Calculations on Rb3Mg2PuCl9 (space group #164) with r2SCAN+rVV10 shifted to the HSE06 gap yield a refractive index at 589 nm (E ⊥ c) of 1.94 and a n_c(589 nm) of 1.87. Calculations on scheelite-type lead tungstate (space group #88) with r2SCAN shifted to the HSE06 gap yield a refractive index at 589 nm (E ⊥ c) of 2.25 and a n_c(589 nm) of 2.18. When PbWO4 (I41/a) is measured, the refractive index is 2.27 (at 589 nm, in the basal plane) and the refractive index is 2.182 (stolzite, single crystal, at 589 nm, along c, relative to air). Calculations on CaCu3(P2O7)2 (space group #14) with r2SCAN shifted to the HSE06 gap yield an index of refraction along b at a wavelength of 589 nm of 1.69, a 589 nm index of refraction with vibration direction approximately normal to (100) of 1.74 and a refractive index at 589 nm at 3° to the c axis of 1.75. Calculations on LaScO2Se (space group #63) with r2SCAN shifted to the HSE06 gap yield a refractive index for 589 nm light polarised parallel to the a-axis of 2.64, an index of refraction along b at a wavelength of 589 nm of 2.36 and a n_c(589 nm) of 2.65. With r2SCAN shifted to the HSE06 gap, we obtain for CuAu2F6 (space group #15) a refractive index at 589 nm approximately along c* of 1.78, an index of refraction along b at a wavelength of 589 nm of 2.25 and a n(589 nm) at 5° from the a axis of 2.63. Calculations on RbV5S8 (space group #8) with r2SCAN shifted to the HSE06 gap yield a n(589 nm) at 18° from the a axis of 3.24, an index of refraction along b at a wavelength of 589 nm of 3.51 and a refractive index at 589 nm at 33° to the c axis of 3.81. Calculations on SrCPH6I3 (space group #6) with r2SCAN shifted to the HSE06 gap yield a refractive index at 589 nm at 26° to the c axis of 1.83, an index of refraction along b at a wavelength of 589 nm of 1.85 and a n(589 nm) at 22° from the a axis of 1.86. With r2SCAN+rVV10 shifted to the HSE06 gap, we obtain for Ag2PbNpCl8 (space group P-1) an index of refraction at 589 nm along a principal axis tilted 27° from b of 1.93, a refractive index at 589 nm at 22° to the c axis of 2.06 and a n(589 nm) at 37° from the a axis of 2.13. With r2SCAN+rVV10 shifted to the HSE06 gap, we obtain for SrSnOTe (space group #62) a refractive index for 589 nm light polarised parallel to the a-axis of 3.98, an index of refraction along b at a wavelength of 589 nm of 4.72 and a n_c(589 nm) of 2.80. With r2SCAN+rVV10 shifted to the HSE06 gap, we obtain for HgCd2Te3 (space group #9) a n(589 nm) at 9° from the a axis of 3.25, an index of refraction along b at a wavelength of 589 nm of 3.25 and a refractive index at 589 nm approximately along c* of 3.29. Calculations on Sr2PdTiO6 (space group #14) with r2SCAN shifted to the HSE06 gap yield an index of refraction along b at a wavelength of 589 nm of 2.76, a 589 nm index of refraction with vibration direction approximately normal to (100) of 2.77 and a refractive index at 589 nm at 10° to the c axis of 2.78. With r2SCAN shifted to the HSE06 gap, we obtain for La2ZnPdO6 (space group #148) a refractive index at 589 nm (E ⊥ c) of 2.65 and a n_c(589 nm) of 2.56.